{"compound": "ZrTi3O8", "space_group": "C222", "system": "+2% uniaxial strain along [001], other dimensions held", "method": "GGA-PBE", "electron effective mass m* [m_0]": 0.70}
{"compound": "Cu4Al3GaO8", "space_group": "P-3m1", "method": "GGA-PBEsol", "V/N [A^3/atom]": 10.2}
{"compound": "K2GeF6", "space_group": "P-3m1", "system": "+1% uniaxial strain along [0001], other dimensions held", "method": "GGA-PBEsol", "average nearest-neighbor distance ⟨dNN⟩ [Å]": 2.047, "minimum first-shell distance around F [Å]": 1.820, "maximum first-shell bond length around fluorine [Å]": 1.820}
{"compound": "SnIn4Ag3", "space_group": "Pm, no. 6", "method": "PET-OMat-S (machine-learned potential)", "frequency of the lowest Γ-point optical mode (negative values denote imaginary frequencies) [cm⁻¹]": 29.13}
{"compound": "BiGa2Br", "space_group": "R3m, no. 160", "method": "rev-vdW-DF2", "E_form [eV/atom]": -0.22}
{"compound": "ordered Ge0.5Si0.5O2", "space_group": "F-43m, no. 216", "method": "GGA-PBEsol", "remark": "doubtful: it includes the strain energy of another functional's geometry", "E_form [eV/atom]": -2.10}
{"compound": "Na6S5O", "space_group": "P31m, no. 157", "system": "(0001)-plane biaxial strain: -0.5%", "method": "GGA-PBEsol", "remark": "doubtful", "εs": 8.5}
{"compound": "ZnHfO3", "space_group": "R3c", "system": "-2% biaxial strain in the (11-20) plane", "method": "GGA-PBE", "computed lowest direct bandgap [eV]": 3.470}
{"compound": "Al3GaIn2N6", "space_group": "Cm, no. 8", "method": "PET-OMat-S (machine-learned potential)", "remark": "without LO-TO splitting", "highest phonon wavenumber at q = 0 (without LO–TO splitting) [cm⁻¹]": 741}
{"compound": "NbMnCoAl", "space_group": "F-43m", "system": "-1.5% biaxial strain in the (001) plane", "method": "r²SCAN", "remark": "without LO-TO splitting", "highest phonon wavenumber at q = 0 (without LO–TO splitting) [cm⁻¹]": 358}
{"compound": "MnV2Zr3B6", "space_group": "Immm, no. 71", "method": "GGA-PBE", "largest atomic spin magnetic moment [Bohr magnetons]": 2.070}
{"compound": "rhombohedral Sb2Se3", "space_group": "R-3m", "method": "PBE+D3(BJ)", "GH [GPa]": 26.49, "Young's modulus E in the Hill approximation [GPa]": 65.56, "second-order elastic constant C11 [GPa]": 94.16, "second-order elastic constant C12 [GPa]": 25.57, "second-order elastic constant C13 [GPa]": 25.88, "second-order elastic constant C33 [GPa]": 48.96}
{"compound": "ordered Mg0.75Hg0.25Se0.25Te0.75", "space_group": "R3m, no. 160", "method": "PET-OMat-S (machine-learned potential)", "E_form [eV/atom]": -0.75}
{"compound": "Pt5Ba", "space_group": "P6/mmm, no. 191", "method": "rSCAN", "computed energy gap [eV]": 0.00}
{"compound": "TaVSi2", "space_group": "R-3m, no. 166", "method": "MACE-MPA-0 (machine-learned potential)", "V/N [A^3/atom]": 15.1}
{"compound": "beta-indium(II) selenide", "method": "PBE+D3(BJ)", "GH [GPa]": 13.82, "Young's modulus E in the Hill approximation [GPa]": 35.31, "energy difference ΔE with respect to the R3m phase [meV/atom]": 1.89, "isotropic Poisson ratio (VRH)": 0.278}
{"compound": "ordered Ge0.25Si0.75O2", "space_group": "C2/m, no. 12", "method": "GGA-PBEsol", "E_form [eV/atom]": -2.51}
{"compound": "VTaSc2O8", "space_group": "I-4, no. 82", "system": "(001)-plane biaxial strain: +3%", "method": "PET-MAD-S 1.6 (machine-learned potential)", "E_strained − E_unstrained [meV/atom]": 20.88, "direction-averaged in-plane stress σip (positive for tension) [GPa]": 9.588}
{"compound": "HgTi3", "space_group": "Pm-3m, no. 221", "method": "GGA-PBEsol", "V/N [A^3/atom]": 16.9, "experimental value": "volume = 18.07 Å³/atom (diffraction)"}
{"compound": "FeInO3", "space_group": "Pm-3m, no. 221", "method": "GGA-PBEsol", "N(E) within ~0.2 eV of EF [states/eV per atom]": 0.463, "electron spin polarization in an energy window around EF [%]": -48.03, "largest atomic spin magnetic moment [Bohr magnetons]": 2.566}
{"compound": "ordered Ca0.5Sr0.5PtO3", "space_group": "P-6m2, no. 187", "method": "r²SCAN", "electron effective mass m* [m_0]": 0.89}
{"compound": "LaCa2CP", "space_group": "P4mm, no. 99", "method": "PBEsol+SOC", "N(E) within ~0.2 eV of EF [states/eV per atom]": 0.087}
{"compound": "Ge2SSe", "system": "sheet", "method": "r²SCAN", "harmonic mean of the directional hole effective masses [m_0]": 0.115}
{"compound": "fluorite titania", "method": "r²SCAN", "electron effective mass m* [m_0]": 0.83, "experimental value": "TiO2 (anatase, I41/amd): electron mass = 1 m_e (smallest effective mass, slightly oxygen-deficient)"}
{"compound": "YSi2NbO8", "space_group": "I-4, no. 82", "system": "(001)-plane biaxial strain: -2.4%", "method": "GGA-PBE", "strain along the (001) plane normal [%]": 2.557}
{"compound": "Bi2AuAgBa2", "space_group": "P-6m2, no. 187", "system": "-1% [0001] uniaxial strain", "method": "B3LYP", "computed energy gap [eV]": 0.00}
{"compound": "Na4TeO5", "space_group": "P-1, no. 2", "system": "(100) in-plane biaxial strain of -3.6%, no out-of-plane cell relaxation", "method": "PBE0@PBE", "computed energy gap [eV]": 4.65}
{"compound": "BiSb3Se2Te4", "space_group": "Pm, no. 6", "method": "GGA-PBE", "remark": "doubtful: it includes the strain energy of another functional's geometry", "E_form [eV/atom]": -0.17}
{"compound": "GaIn2NAs2", "space_group": "P3m1, no. 156", "method": "PET-OMAD-S (machine-learned potential)", "V/N [A^3/atom]": 22.3}
{"compound": "AlGa2YN4", "space_group": "Pm, no. 6", "system": "(001)-plane biaxial strain: -1.6%", "method": "DFT-LDA", "computed lowest direct bandgap [eV]": 1.842}
{"compound": "tantalum(V) oxide", "space_group": "Cmmm, no. 65", "system": "P = 7.5 GPa", "method": "GGA-PBE", "computed lowest direct bandgap [eV]": 2.840, "experimental value": "Ta2O5 (Amm2) at ambient pressure: band gap = 4.0 eV (powder, diffuse reflectance)"}
{"compound": "Hf3Ti5N8", "space_group": "P4mm", "method": "LDA (VWN)", "remark": "doubtful: it includes the strain energy of another functional's geometry", "energy relative to the ordered Pmmm structure [meV/atom]": -4.455}